Simulation summary

* beta-trisilicon tetranitride, initial symmetry P63/m: GFN1-xTB (tight binding) atomic volume 11.3 Å3/atom [measured: volume = 10.39 Å³/atom (150 K, diffraction)]
* TiTaWMo (Cmm2), +1.6% biaxial strain in the (010) plane: LDA atomic volume 15.9 Å3/atom
* Co1 Fe1 Ni1 Pt1 (Pmmm), +2% isotropic strain within the (001) plane: GGA-PBE atomic volume 12.7 Å3/atom
* LiHgP (F-43m): r2SCAN+D3(BJ) atomic volume 18.6 Å3/atom
* PbSi2 (P3m1): PET-OMat-S (machine-learned potential) atomic volume 26.3 Å3/atom
* F5 Li1 Na4 (R-3m), uniaxial strain ∥ [0001]: +0.5%: GGA-PBEsol atomic volume 11.6 Å3/atom
* Cd4 Ge1 O12 Si1 Sn2 (R-3): r2SCAN+rVV10 atomic volume 10.9 Å3/atom
* Ti (Fm-3m): r²SCAN atomic volume 17.4 Å3/atom [measured: Ti (P63/mmc): volume = 17.64 Å³/atom (diffraction)]
* Nb3 O8 Ta1 (Pmmm), +1% isotropic strain within the (010) plane: SevenNet-0 (machine-learned potential) atomic volume 12.4 Å3/atom
* Fe6 Mn1 Pt1 (P4/mmm), uniaxial strain ∥ [110]: +0.5%: PET-OMat-S (machine-learned potential) atomic volume 12.3 Å3/atom
* Ge1 Mg2 O6 Si1 (R3), +0.5% isotropic strain within the (0001) plane: rigid-ion Morse (force field) atomic volume 9.7 Å3/atom
* Cu4 Ga3 In1 O8 (P-3m1), +1% isotropic strain within the (10-10) plane: SevenNet-l3i5 (machine-learned potential) atomic volume 12.2 Å3/atom
* As2 Ga1 In2 N1 (P3m1): PET-MAD-S 1.6 (machine-learned potential) atomic volume 21.9 Å3/atom
* Al1 As4 Ga3 (P3m1), under an applied pressure of 4 GPa: GGA-PBE atomic volume 22.6 Å3/atom
* Pt4GeSi3 (R3m): MACE-MPA-0 (machine-learned potential) atomic volume 15.3 Å3/atom
* Al2 Cu1 Pt1 (P2/m): EAM (force field) (remark: doubtful: it relaxed to a cell whose proportions differ from the given one's by over 8%) atomic volume 14.3 Å3/atom